First-principles data

Within DFT-PBEsol, ordered AlP₀.₇₅As₀.₂₅ (#6) ((100)-plane biaxial strain: +0.75%) is found to have a mean electron effective mass of 0.32 electron masses.

Within DFT-PBEsol, B₂Nb₂O₇S (#8) is found to have a volume of 10 Å³ per atom.

FePtNi2 (Pmma) (+1.2% uniaxial strain along [100]) was studied in RPBE, where its density of states within about 0.2 eV of the Fermi level equals 0.723 states/eV per atom, its spin polarisation near the Fermi level equals -55.57 % and its largest spin moment on one atom equals 2.995 μB.

Within DFT-PBE, ordered CdS₀.₂₅Se₀.₂₅Te₀.₅ (#6) (at a pressure of 2 GPa) is found to have a lattice constant a of 7.243 Å, a lattice constant b of 4.415 Å, a lattice constant c of 7.646 Å, a density of 5.541 g/cm³, a mean distance to the nearest neighbour of 2.639 Å and a shortest distance from Cd to its first shell of neighbours of 2.537 Å.

AgIn₄Ni (#97) ((001)-plane biaxial strain: -0.5%) was studied in DFT-r2SCAN, where its density of states within about 0.2 eV of the Fermi level equals 0.445 states/eV per atom, its energy relative to the unstrained cell equals 0.507 meV/atom and its mean in-plane stress, positive in tension equals -0.695 GPa.

Within PBE0@PBE, Au₂S₄W (#111) (+1.5% strain applied along the [110] axis) is found to have a theoretical smallest direct gap of 2.380 eV.

When O2Si (quartz, P3121) at ambient pressure is measured, the band gap is 9.0 eV (approximate). ideal beta-cristobalite O₂Si (at a pressure of 1.5 GPa) was studied in MS2, where its theoretical band gap equals 5.8 eV.

Experimentally, ZnS (P63mc) has a volume of 19.81 Å³/atom (diffraction). wurtzite ZnS (P63mc) was studied in PET-MAD-S 1.6 (machine-learned potential), where its volume equals 20 Å³ per atom.

AlC₂Cr₄Sn (#187) ((0001)-plane biaxial strain: +1.2%) was studied in PBE+D2, where its net magnetic moment equals 0.3 μB per atom.

Within PBE+U, F₆Hg₂Mn (#136) is found to have a formation energy of -2.1 eV per atom.

In the lab, unstrained Ag2O2Pb (C2/c) shows a volume of 17.30 Å³/atom (diffraction). Within CHGNet 0.3.0 (machine-learned potential), Ag₂O₂Pb (#15) ((001)-plane biaxial strain: -3%) is found to have a volume of 18 Å³ per atom.

Within DFT-PBE, B2NP (P3m1) is found to have a volume of 9 Å³ per atom.

CuF₆FeK₂ (#123) was studied in AM05, where its formation energy equals -2.3 eV per atom.

Ce2GaSb4As (I4mm) (-1.2% biaxial strain in the (001) plane) was studied in MS2, where its density of states within about 0.2 eV of the Fermi level equals 0.880 states/eV per atom.

Within DFT-PBEsol, CoFe₂Pd₂ (#107) is found to have a density of states within about 0.2 eV of the Fermi level of 0.796 states/eV per atom, a spin polarisation near the Fermi level of -64.54 % and a largest spin moment on one atom of 2.988 μB.

Pb3SeTe2 (P-3m1) (at 1 GPa) was studied in DFT-HSE06, where its theoretical smallest direct gap equals 1.065 eV.